DFT results

According to PBE, Li2FeRh2C2 in Pbam has a volume per atom of 10 Å³ per atom.
At the SevenNet-0 (machine-learned potential) level, Zn3In2GeO8 in Cm, monoclinic shows a volume per atom of 12 Å³ per atom.
According to r2SCAN, Ba2SnTiO6 in P4/mmm, tetragonal (4 GPa) has a volume per atom of 13 Å³ per atom.
At the PBE level, Hf4TiCN4 in R3m, rhombohedral (uniaxially strained by +1.5% along [11-20]) shows a volume per atom of 12 Å³ per atom.
At the r2SCAN level, InS in Pnnm, orthorhombic shows a volume per atom of 25 Å³ per atom. When it is measured, the volume is 23.29 Å³/atom (diffraction).
According to SevenNet-0+D3(BJ) (machine-learned potential), Hf3S4Se2 in P-3m1, trigonal ((0001) biaxial strain, ε = +2%) has a volume per atom of 23 Å³ per atom.
According to PBEsol, InGaAl2P4 in Cm, monoclinic ((001) biaxial strain, ε = -4.5%) has a volume per atom of 20 Å³ per atom.
At the PET-OMAD-S (machine-learned potential) level, CuPS2 in Amm2, orthorhombic shows a volume per atom of 15 Å³ per atom.
At the PET-OMat-S+D3(BJ) (machine-learned potential) level, Al7As3PSb3 in P1, triclinic shows a volume per atom of 25 Å³ per atom.
At the PBEsol level, ZnSiN2 in R3m, rhombohedral (10 GPa) shows a volume per atom of 10 Å³ per atom.
At the LDA level, P2TaNbO8 in I-4m2 shows a volume per atom of 10 Å³ per atom.
At the PET-MAD-S 1.6 (machine-learned potential) level, Cd2SeTe in R-3m shows a volume per atom of 26 Å³ per atom.